First-principles data

crystal	space group	case	theory	calculated lowest direct bandgap [eV]	measured
GaBO2S	Ima2	-	DFT-PBEsol	2.217	-
Ta3VO10	Pm	+2.4% biaxial strain in the (001) plane	HSE03	2.809	-
In4ClBr3	Cmmm	-	HSE06@PBE	1.644	-
Al2SeS	P-6m2	+2.25% (0001) biaxial strain	HSE06@PBE	2.718	-
ScGe2SbTe5	P3m1	+0.75% (0001) biaxial strain	DFT-r2SCAN	0.359	-
PbSnS2	R3m	-	AM05	0.946	-
GeSi7C8	P3m1	-	HSE06@PBE	4.316	-
CsCNS	Pnma	+0.5% (001) biaxial strain	DFT-PBEsol	4.181	-
HfZr2TiO8	Pm	-	WC	3.507	-
WS2	P6_3/mmc	+3% (0001) biaxial strain	GFN1-xTB (tight binding)	1.692	WS2 (P63/mmc): smallest direct gap = 1.97 eV (roughly, as the A exciton's energy, at an unstated temperature, by spectroscopic ellipsometry, on exfoliated multilayer flakes)
2H-GeC	-	P = 1.5 GPa	HSE06@PBE	4.028	-
Zn3Te2S	Cmc21	-	HSE06@PBE	2.412	-